Simulation summary

When K₂O₆SbTa (space group P4/mmm) (+1% uniaxial strain parallel to [110]) is calculated with SevenNet-0 (machine-learned potential), the cell volume per atom is 13.2 Å3/atom.
When O₆PbSr₂Ti (space group P4/mmm) is calculated with DFT (r2SCAN), the cell volume per atom is 13.5 Å3/atom.
We ran DFT (PBEsol) on N₂NbTi (space group C2/m) (-0.75% uniaxial strain parallel to [010]) and found that its cell volume per atom is 9.9 Å3/atom.
When CHfNZr (space group P4/mmm) (at a pressure of 4.5 GPa) is calculated with PET-MAD-S 1.6 (machine-learned potential), the cell volume per atom is 12.1 Å3/atom.
We ran DFT (r2SCAN) on GeSn (space group R3̄m) (-3% (112̄0) biaxial strain) and found that its cell volume per atom is 28.1 Å3/atom.
When diamond cubic Si (space group Fd-3m) (at 1.5 GPa) is calculated with DFT (LDA), the cell volume per atom is 19.5 Å3/atom. Experimentally, Si (Fd-3m) at ambient pressure has a volume of 20.02 Å³/atom (298 K, diffraction).
When Ag₃InO₂ (space group R3̄m) is calculated with DFT (PBE), the cell volume per atom is 20.0 Å3/atom.
When SiSn (space group Pm3̄m) is calculated with GFN1-xTB (tight binding), the cell volume per atom is 17.2 Å3/atom.
When calcite-type BInO₃ (space group R3̄c) is calculated with DFT (LDA), the cell volume per atom is 10.3 Å3/atom. As measured, it has a volume of 10.36 Å³/atom (296 K, diffraction).
We ran MEAM (force field) on Fe4Ni3 (space group Immm) (-3.6% biaxial strain in the (001) plane) and found that its cell volume per atom is 11.1 Å3/atom.
We ran DFT (PBEsol) on Cs2ClBr (space group C2/m) and found that its cell volume per atom is 43.6 Å3/atom.
We ran optB86b-vdW on Al₂GaInN₄ (space group I4̄) (+2.4% uniaxial strain parallel to [100]) and found that its cell volume per atom is 12.0 Å3/atom.
When F₆InTl₂V (space group Fm3̄m) is calculated with DFT (PBEsol), the cell volume per atom is 17.6 Å3/atom.
When alpha-Ti (space group P6₃/mmc) is calculated with DFT (PBE), the cell volume per atom is 17.4 Å3/atom. As measured, Ti (P63/mmc) has a volume of 17.64 Å³/atom (diffraction).
We ran DFT (LDA) on Ge₂N₄Si (space group P2₁/m) (+1% (001) biaxial strain) and found that its cell volume per atom is 11.6 Å3/atom.
When cubic HfO₃Pb is calculated with DFT (PBE), the cell volume per atom is 14.2 Å3/atom. In experiments on HfO3Pb (Pbam), the volume is 14.10 Å³/atom (100 K, diffraction).